Simulation summary

orthorhombic IrSc$_{6}$Zn$_{5}$ in Cmmm, #65 | r²SCAN | mean interband ε2 from 800 to 2500 nm 20
LiEuSb in Pnma | r²SCAN+rVV10 | bulk modulus 39 GPa
orthorhombic LaNi$_{5}$Si$_{2}$ in Immm, #71 | r²SCAN | plasma frequency 3.15 eV | rms Fermi velocity 3.24 ×10⁵ m/s | resistivity times mean free path 17.3 ×10⁻¹⁶ Ω m² | lowest plasma frequency 2.57 eV | highest plasma frequency 3.45 eV | resistivity times mean free path along best axis 14.9 ×10⁻¹⁶ Ω m²
orthorhombic CuHfKSSe$_{2}$ in Cmcm, #63 | r²SCAN | mean Bader charge (K) 0.83 e | mean Bader charge (Cu) 0.39 e | mean Bader charge (Hf) 2.14 e | mean Bader charge (Se) -1.09 e | mean Bader charge (S) -1.17 e
C6H14N4O6 in P21/c | r²SCAN+rVV10 | electrons per atom (filled shells, C 2p) 2.1 | band centre from the valence band top (filled shells, C 2p) -5.37 eV | electrons per atom (filled shells, H 1s) 0.5 | band centre from the valence band top (filled shells, H 1s) -6.02 eV | electrons per atom (filled shells, O 2p) 4.6 | band centre from the valence band top (filled shells, O 2p) -3.67 eV
Al$_{3}$Fe$_{2}$O$_{12}$Y$_{3}$ garnet | HSE06 | computed least direct gap 4.22 eV
ScZrFeIr in F-43m | r²SCAN | sizes of spin moments (with spin-orbit coupling, Fe) 1.59 μB
RbGeSbO5 in Pna21 | r²SCAN+SOC | valence spin splitting 0.00 meV | conduction spin splitting 0.00 meV
tetragonal lanthanum scandate in I4/mcm, #140 | r²SCAN | formation energy -3.8 eV per atom
Rb2NaPuO4 in P2/m | r²SCAN+U | sizes of spin moments (with spin-orbit coupling, Pu) 2.57 μB
orthorhombic MoTi$_{3}$Zn in Cmcm, #63 | r²SCAN | quadrupole coupling size (Zn) 0.297 MHz | highest NQR line (Zn) 0.081 MHz
monoclinic Bi$_{2}$CoGaO$_{6}$ in Cm, #8 | r²SCAN+U | field gradient Vzz (Bi) -34.5 ×10²¹ V/m² | field gradient's asymmetry (Bi) 0.37 | quadrupole coupling size (Bi) 352 MHz | highest NQR line (Bi) 58.0 MHz | field gradient Vzz (Co) 15.4 ×10²¹ V/m² | field gradient's asymmetry (Co) 0.02
cubic GaMg$_{3}$Ni$_{2}$ in Fd$\bar{3}$m, #227 | r²SCAN | mean Bader basin volume (Mg) 7.4 Å³ | mean Bader basin volume (Ni) 26.7 Å³ | mean Bader basin volume (Ga) 17.4 Å³
cubic Cd$_{3}$In in Pm$\bar{3}$m, #221 | r²SCAN | states at the Fermi level 0.31 per eV per atom
Zr2CoGa3 in Cm | r²SCAN | field gradient Vzz (Co) 5.36 ×10²¹ V/m² | field gradient's asymmetry (Co) 0.24 | quadrupole coupling size (Co) 54.4 MHz | highest NQR line (Co) 11.6 MHz
monoclinic HLuOSe in P2$_{1}$/m, #11 | r²SCAN | shear modulus 32.3 GPa | Young's modulus 84.4 GPa | Poisson ratio 0.31 | density 7.10 g/cm³ | hydrostatic bulk modulus 71.2 GPa | universal anisotropy index 1.5
orthorhombic Au$_{9}$Ca$_{2}$SnZn$_{2}$ in C222, #21 | r²SCAN | states at Fermi level with spin-orbit coupling 0.39 per eV per atom
monoclinic antimony phosphide in C2/m, #12 | r²SCAN+rVV10 | states at Fermi level with spin-orbit coupling 0.16 per eV per atom
monoclinic Pt$_{6}$RhRu in C2/m, #12 | r²SCAN | magnetisation 0.27 T | spin polarisation at Fermi level 29 %
orthorhombic Co$_{5}$La in Imma, #74 | r²SCAN | volume 15 Å³ per atom; vs experiment: Co5La (P6/mmm): volume = 14.96 Å³/atom (diffraction)
monoclinic K$_{2}$Li$_{2}$Se$_{4}$Th in C2/m, #12 | r²SCAN+rVV10 | electron mass (along b) 0.58 m_e | electron mass (along c) 0.65 m_e
monoclinic C$_{4}$H$_{15}$NO$_{12}$Si$_{5}$ in P2$_{1}$, #4 | r²SCAN+SOC | r2SCAN gap with the coupling 6.15 eV
monoclinic CeO$_{5}$U in C2/c, #15 | r²SCAN shifted to the HSE06 gap+SOC | onset of direct absorption at 1 per μm 3.29 eV | computed onset above band gap 0.48 eV | onset of direct absorption at 10 per μm 3.70 eV | direct absorption at 589 nm 0.00 per μm | efficiency of an ideal solar cell 0.5 μm thick by direct absorption 2.1 %
monoclinic KLiO$_{6}$V$_{2}$ in C2/c, #15 | r²SCAN | mean Bader charge (K) 0.88 e | mean Bader charge (Li) 0.91 e | mean Bader charge (V) 2.27 e | mean Bader charge (O) -1.05 e